Computed values

crystal & symmetry & system & method & remark & result & measured \\
\hline
gamma-Ge₃N₄ & No. 227 & uniaxial strain ∥ [001]: +2% & r2SCAN & - & volume 10 Å³ per atom & - \\
In4GaP3Sb2 & R3m & - & PBEsol & - & lowest Γ-point phonon frequency excluding acoustic modes (imaginary reported as negative) 26.60 cm-1 & - \\
rhombohedral GaTi₂N & No. 166 & - & HSE06 & - & C13 94.80 GPa; C33 314.8 GPa; C44 98.09 GPa; Poisson's ratio (Voigt–Reuss–Hill average) 0.234; longitudinal sound velocity vl (polycrystalline) 7.460 km s⁻¹; polycrystalline transverse sound velocity 4.396 km s⁻¹ & - \\
bct Si & No. 139 & - & PBEsol on HSE06 bands + SOC & doubtful & mobility of holes parallel to the basal plane at T = 300 K 946.6 cm2/V·s; μh along c at 300 K 516.2 cm2/V·s; μh along the stress axis at 300 K 516.2 cm2/V·s; average hole mobility perpendicular to the stress at 300 K 946.6 cm2/V·s & Si (Fd-3m): hole mobility = 0.047 m²/(V s) (300 K, undoped), hole mobility = 480 cm²/(V s) (295 K, drift mobility), hole mobility = 500 cm²/(V s) (low-field) \\
hexagonal GaCu₂Zr & No. 194 & - & PBEsol & - & lowest Γ-point phonon frequency excluding acoustic modes (imaginary reported as negative) 106.9 cm-1; ab-plane electron-phonon resistivity at 300 K 31.39 uOhm cm; c-axis ρe-ph at 300 K 39.87 uOhm cm; λ 0.378; electronic mean free path at T = 300 K 5.263 nm & - \\
NaInO2 & P63/mmc & on the lattice of NaYO2 & r2SCAN & - & ε(0) 15 & - \\
tetragonal AlIn₆Sb₇ & No. 119 & - & PBEsol & - & volume 34 Å³ per atom & - \\
monoclinic SrSb₃ & No. 12 & - & LDA & - & density of states N(E) averaged over approximately EF ± 0.2 eV 0.133 states/eV per atom & - \\
tetragonal Ir₂MoMg & No. 123 & - & r2SCAN & - & bulk elastic modulus 210 GPa & - \\
tetragonal AuPd₃ & No. 139 & - & EAM (force field) & - & lowest Γ-point phonon frequency excluding acoustic modes (imaginary reported as negative) 113.8 cm-1 & - \\
tetragonal AuTiZr & No. 107 & - & r2SCAN & - & volume 19 Å³ per atom & - \\
hexagonal TaVCB & No. 187 & at the lattice parameters of VTaCN & PBEsol+DMFT & - & largest local d moment surviving at long times in the paramagnet 0.109 μB; maximum instantaneous local moment of a d shell 1.736 μB; mass enhancement m*/m 1.146 & - \\
TiNbMo & Imma & - & HSEsol & - & calculated energy gap 0.0 eV & - \\
rhombohedral MoLa₆O₁₂ & No. 148 & biaxial ε∥ = -0.75%, (101̄0) plane & r2SCAN & without LO-TO splitting & top zone-centre optical mode 729 cm-1 & - \\
V4SnTe8 & F-43m & - & PBEsol+DMFT & - & largest local d moment surviving at long times in the paramagnet 1.273 μB; maximum instantaneous local moment of a d shell 2.255 μB; mass enhancement m*/m 2.830 & - \\
rhombohedral ordered In₀.₂Ga₀.₆Al₀.₂Sb & No. 160 & - & PET-OMat-S (machine-learned potential) & - & bulk elastic modulus 41 GPa & - \\
tetragonal BiSr₂Cs₂As & No. 99 & - & mTASK & doubtful & electron effective mass m* 0.81 m_0 & - \\
RbMgInBr6 & P312 & - & optPBE-vdW & doubtful & hole eff. mass (directional harmonic avg.) 4.245 m_0 & - \\
cubic In₄P₃Bi & No. 215 & - & MACE-MPA-0 (machine-learned potential) & - & lowest Γ-point phonon frequency excluding acoustic modes (imaginary reported as negative) 45.76 cm-1 & - \\
In4Bi & P-3m1 & - & HISS & - & density of states N(E) averaged over approximately EF ± 0.2 eV 0.365 states/eV per atom & - \\
rhombohedral AlCdSbSe & No. 160 & biaxial ε∥ = -1%, (0001) plane & optB88-vdW & without LO-TO splitting & top zone-centre optical mode 332 cm-1 & - \\
tetragonal Al₂CS & No. 115 & at 1.5 GPa & r2SCAN & - & (V − V0)/V0 -1.184 % & - \\
trigonal Mg₂SiO₄ & No. 164 & biaxial ε∥ = +1.5%, (0001) plane & DSH & - & calculated energy gap 8.7 eV & unstrained Mg2SiO4 (forsterite, Pnma): band gap = 8.8 eV (298 K, approximate value) \\
orthorhombic Ca₃S₂Se & No. 71 & - & r2SCAN & - & D_calc 3.011 g/cm3; mean nearest-neighbor separation 2.860 Å; a-axis lattice constant 4.086 Å; unit cell dimension b 5.791 Å; cell parameter along the c axis 12.27 Å; Ca-site bond length averaged over the 6 nearest neighbours 2.893 Å & - \\
trigonal ordered GeS₀.₇₅Se₀.₂₅Te & No. 156 & - & rVV10 & - & density of states N(E) averaged over approximately EF ± 0.4 eV 0.636 states/eV per atom & - \\
tetragonal Pd₂YMg₂ & No. 139 & - & PET-OMat-S (machine-learned potential) & - & C44 16.61 GPa; Poisson's ratio (Voigt–Reuss–Hill average) 0.390 & - \\
BiSeBr & P63mc & +0.75% biaxial strain in the (0001) plane & LDA & - & E(ε) − E(0) 0.614 meV per atom; mean biaxial stress (tension positive) 0.472 GPa & - \\
trigonal In₆P₃AsSb₂ & No. 156 & - & PBEsol & - & bulk elastic modulus 54 GPa & - \\
orthorhombic Ga₂MgO₄ & No. 63 & - & HSE06+BSE & - & n(589 nm) with excitonic effects 2.007 & Ga2MgO4 (spinel, Fd-3m): refractive index = 1.88 (single crystal, at 600 nm, ellipsometry) \\
trigonal GaIn₂NAs₂ & No. 156 & - & PBEsol & - & density of states N(E) averaged over approximately EF ± 0.2 eV 0.110 states/eV per atom; G_VRH 30.10 GPa; Young's modulus (Voigt–Reuss–Hill average) 79.41 GPa; C11 115.2 GPa; C12 49.91 GPa; C13 45.32 GPa & - \\
trigonal Al₃NP₂ & No. 156 & at 5 GPa & SCAN+rVV10 & - & volume 16 Å³ per atom & - \\
orthorhombic ordered Sc₀.₈Ga₀.₂N & No. 71 & - & HSE06 & without LO-TO splitting & top zone-centre optical mode 691 cm-1 & - \\